{"compound": "TlRbLi2Te2", "space_group": "P4mm", "method": "CAM-B3LYP", "calculated band gap E_g [eV]": 4.46}
{"compound": "Mg2SiGeO6", "space_group": "Amm2", "system": "2 + 2 superlattice", "method": "PBEsol0", "calculated band gap E_g [eV]": 6.18}
{"compound": "delafossite silver aluminium oxide", "space_group": "R-3m, rhombohedral", "method": "HSE06", "calculated band gap E_g [eV]": 2.83, "lab value": "band gap 3.2 eV (3-layer polytype, powder, diffuse reflectance)"}
{"compound": "trichromium silicide", "space_group": "Pm-3n, cubic", "method": "LDA", "calculated band gap E_g [eV]": 0.00, "lab value": "band gap 0 eV (A15, metallic, no gap)"}
{"compound": "V2RuPt", "space_group": "Pmmm, orthorhombic", "system": "superlattice with a 4 + 4 repeat", "method": "vdW-DF-cx", "calculated band gap E_g [eV]": 0.00}
{"compound": "Mg4Co2Zn3Cd3", "space_group": "R-3m, rhombohedral", "system": "superlattice with a 1 + 1 repeat", "method": "HSE03", "calculated band gap E_g [eV]": 0.00}
{"compound": "dichromium boride", "space_group": "I4/mcm, tetragonal", "method": "HSE06", "calculated band gap E_g [eV]": 0.00, "lab value": "band gap 0 eV (tetragonal, metallic, no gap)"}
{"compound": "BaGa3Al", "space_group": "I4mm, tetragonal", "method": "vdW-DF", "calculated band gap E_g [eV]": 0.00}
{"compound": "InGaP2", "space_group": "P3m1, trigonal", "system": "superlattice with a 2 + 2 repeat", "method": "HSE06", "calculated band gap E_g [eV]": 1.58, "lab value": "Ga0.5In0.5P (alloy, F-43m): band gap 1.9 eV (298 K, direct, random alloy (disordered Ga/In))"}
{"compound": "MnCoFe2Al8", "space_group": "P4/mmm, tetragonal", "system": "superlattice with a 1 + 1 repeat", "method": "BEEF-vdW", "calculated band gap E_g [eV]": 0.00}
{"compound": "BAl2PSb2", "space_group": "Imm2", "method": "HSE06", "calculated band gap E_g [eV]": 0.00}
{"compound": "CrWMn2O8", "space_group": "Amm2", "system": "1 + 1 superlattice", "method": "HSE06", "calculated band gap E_g [eV]": 1.50}
{"compound": "NbSiAs", "space_group": "P4/nmm, tetragonal", "method": "LDA", "calculated band gap E_g [eV]": 0.00, "lab value": "band gap 0 eV (a metal, no gap)"}
{"compound": "MoNi3", "space_group": "Pm-3m, cubic", "method": "SCAN+rVV10", "calculated band gap E_g [eV]": 0.00}
{"compound": "Ca6SnGeO2", "space_group": "P4/mmm, tetragonal", "system": "superlattice with a 1 + 1 repeat", "method": "HSE06", "calculated band gap E_g [eV]": 0.47}
{"compound": "VCrW6", "space_group": "Pmmn, orthorhombic", "system": "superlattice with a 2 + 2 repeat", "method": "AM05", "calculated band gap E_g [eV]": 0.00}
{"compound": "SnGeSi6", "space_group": "I-4, tetragonal", "system": "superlattice with a 1 + 1 repeat", "method": "LDA", "calculated band gap E_g [eV]": 0.43}
{"compound": "Sc3CuPt", "space_group": "P2/m, monoclinic", "system": "superlattice with a 1 + 1 repeat", "method": "HSE06", "calculated band gap E_g [eV]": 0.00}
{"compound": "Hf2I5Br", "space_group": "Amm2, orthorhombic", "method": "LDA", "calculated band gap E_g [eV]": 0.00}
{"compound": "CoIrAl2", "space_group": "P4/mmm, tetragonal", "system": "superlattice with a 2 + 2 repeat", "method": "HSE06", "calculated band gap E_g [eV]": 0.00}
{"compound": "Ba2SbSnP", "space_group": "P21/m, monoclinic", "method": "r2SCAN0", "calculated band gap E_g [eV]": 0.88}
{"compound": "Zr4TeSe", "space_group": "C2/m", "method": "HSE06", "calculated band gap E_g [eV]": 0.00}
{"compound": "WSTe", "system": "two-dimensional (2D) nanosheet, bilayer, 180° twist, S on top of Te", "method": "rev-vdW-DF2", "remark": "doubtful: so small a gap may close between the k-points", "calculated band gap E_g [eV]": 0.07}
{"compound": "Y2ZnAl", "space_group": "P4/mmm", "method": "HSE06", "calculated band gap E_g [eV]": 0.00}